DFT results

formula  symmetry  functional  result  expt.
Ca2Ga3Al  Fmmm  r2SCAN meta-GGA  unscreened plasma energy of the conduction electrons 4.30 eV; lowest principal unscreened plasma frequency 4.01 eV; energy of the lowest plasmon mode 1.26 eV; energy width of the transparent range above the plasmon 0.00 eV; percentage of solar radiation absorbed by an opaque slab 49 %; luminous transmittance T_lum for a 10 nm thin film 31 %  -
LaPd2PtGe  I4mm  r2SCAN meta-GGA  unscreened plasma energy of the conduction electrons 3.86 eV; lowest principal unscreened plasma frequency 3.50 eV; energy of the lowest plasmon mode 11.84 eV; plasmonic FOM (−Re ε/Im ε) at 633 nm 0.04; percentage of solar radiation absorbed by an opaque slab 42 %; luminous transmittance T_lum for a 10 nm thin film 27 %  -
V3W2Ru  P4/mmm  r2SCAN meta-GGA  unscreened plasma energy of the conduction electrons 6.02 eV; lowest principal unscreened plasma frequency 5.73 eV; energy of the lowest plasmon mode 12.08 eV; percentage of solar radiation absorbed by an opaque slab 36 %; luminous transmittance T_lum for a 10 nm thin film 13 %; spectral width of the indefinite-permittivity range 0.00 eV  -
Yb2ScSbO6  P21/c  r2SCAN meta-GGA  unscreened plasma energy of the conduction electrons 0.46 eV; lowest principal unscreened plasma frequency 0.39 eV; energy of the lowest plasmon mode 1.03 eV; energy width of the transparent range above the plasmon 0.00 eV; percentage of solar radiation absorbed by an opaque slab 81 %; luminous transmittance T_lum for a 10 nm thin film 91 %  -
Heusler LiRh2Si  -  r2SCAN meta-GGA  unscreened plasma energy of the conduction electrons 6.72 eV; energy of the lowest plasmon mode 21.65 eV; plasmonic FOM (−Re ε/Im ε) at 633 nm 0.06; percentage of solar radiation absorbed by an opaque slab 40 %; luminous transmittance T_lum for a 10 nm thin film 30 %; avg. Im ε_inter for λ from 800 to 2500 nm 13  -
Y2PtTe  R-3m  r2SCAN+rVV10  unscreened plasma energy of the conduction electrons 3.04 eV; lowest principal unscreened plasma frequency 2.80 eV; energy of the lowest plasmon mode 14.29 eV; plasmonic FOM (−Re ε/Im ε) at 633 nm 0.02; percentage of solar radiation absorbed by an opaque slab 56 %; luminous transmittance T_lum for a 10 nm thin film 64 %  -
In  Fmmm  r2SCAN meta-GGA  unscreened plasma energy of the conduction electrons 9.94 eV; lowest principal unscreened plasma frequency 9.74 eV; energy of the lowest plasmon mode 11.09 eV; plasmonic FOM (−Re ε/Im ε) at 633 nm 1.8; percentage of solar radiation absorbed by an opaque slab 11 %; luminous transmittance T_lum for a 10 nm thin film 15 %  In (I4/mmm): plasma energy 10.9 eV (unrestricted Drude plus two-Lorentz fit)
RhCuZn2  Fm-3m  r2SCAN meta-GGA  unscreened plasma energy of the conduction electrons 7.17 eV; energy of the lowest plasmon mode 13.62 eV; plasmonic FOM (−Re ε/Im ε) at 633 nm 0.65; percentage of solar radiation absorbed by an opaque slab 32 %; luminous transmittance T_lum for a 10 nm thin film 37 %; avg. Im ε_inter for λ from 800 to 2500 nm 15  -
CrB-type vanadium monoboride  Cmcm  r2SCAN meta-GGA  unscreened plasma energy of the conduction electrons 4.12 eV; lowest principal unscreened plasma frequency 3.49 eV; energy of the lowest plasmon mode 12.04 eV; plasmonic FOM (−Re ε/Im ε) at 633 nm 0.00; percentage of solar radiation absorbed by an opaque slab 43 %; luminous transmittance T_lum for a 10 nm thin film 26 %  -
Mg3Pt5  Pbam  r2SCAN meta-GGA  unscreened plasma energy of the conduction electrons 4.15 eV; lowest principal unscreened plasma frequency 3.96 eV; plasmonic FOM (−Re ε/Im ε) at 633 nm 0.39; percentage of solar radiation absorbed by an opaque slab 33 %; luminous transmittance T_lum for a 10 nm thin film 21 %; spectral width of the indefinite-permittivity range 0.00 eV  -
Sc2Ag3Ga2  Cmmm  r2SCAN meta-GGA  unscreened plasma energy of the conduction electrons 3.76 eV; lowest principal unscreened plasma frequency 3.32 eV; energy of the lowest plasmon mode 11.86 eV; percentage of solar radiation absorbed by an opaque slab 42 %; luminous transmittance T_lum for a 10 nm thin film 22 %; spectral width of the indefinite-permittivity range 0.00 eV  -
Ag2ScZr2S6  P-31m  r2SCAN meta-GGA  unscreened plasma energy of the conduction electrons 2.39 eV; lowest principal unscreened plasma frequency 1.70 eV; energy of the lowest plasmon mode 0.98 eV; energy width of the transparent range above the plasmon 0.82 eV; percentage of solar radiation absorbed by an opaque slab 71 %; luminous transmittance T_lum for a 10 nm thin film 49 %  -
Pr4CuBr5  C2/m  r2SCAN+rVV10  unscreened plasma energy of the conduction electrons 1.18 eV; lowest principal unscreened plasma frequency 0.68 eV; energy of the lowest plasmon mode 10.19 eV; percentage of solar radiation absorbed by an opaque slab 70 %; luminous transmittance T_lum for a 10 nm thin film 70 %; spectral width of the indefinite-permittivity range 0.35 eV  -
Y3Ni7Al2  R-3m  r2SCAN meta-GGA  unscreened plasma energy of the conduction electrons 3.54 eV; lowest principal unscreened plasma frequency 2.74 eV; energy of the lowest plasmon mode 13.65 eV; plasmonic FOM (−Re ε/Im ε) at 633 nm 0.54; percentage of solar radiation absorbed by an opaque slab 38 %; luminous transmittance T_lum for a 10 nm thin film 30 %  -
Zr2VMn3  R-3m  r2SCAN meta-GGA  unscreened plasma energy of the conduction electrons 2.52 eV; lowest principal unscreened plasma frequency 2.21 eV; energy of the lowest plasmon mode 17.75 eV; percentage of solar radiation absorbed by an opaque slab 44 %; luminous transmittance T_lum for a 10 nm thin film 20 %; spectral width of the indefinite-permittivity range 0.00 eV  -
Zr4ZnC2S  P-6m2  r2SCAN meta-GGA  unscreened plasma energy of the conduction electrons 3.29 eV; lowest principal unscreened plasma frequency 1.72 eV; energy of the lowest plasmon mode 18.75 eV; percentage of solar radiation absorbed by an opaque slab 50 %; luminous transmittance T_lum for a 10 nm thin film 39 %; spectral width of the indefinite-permittivity range 0.00 eV  -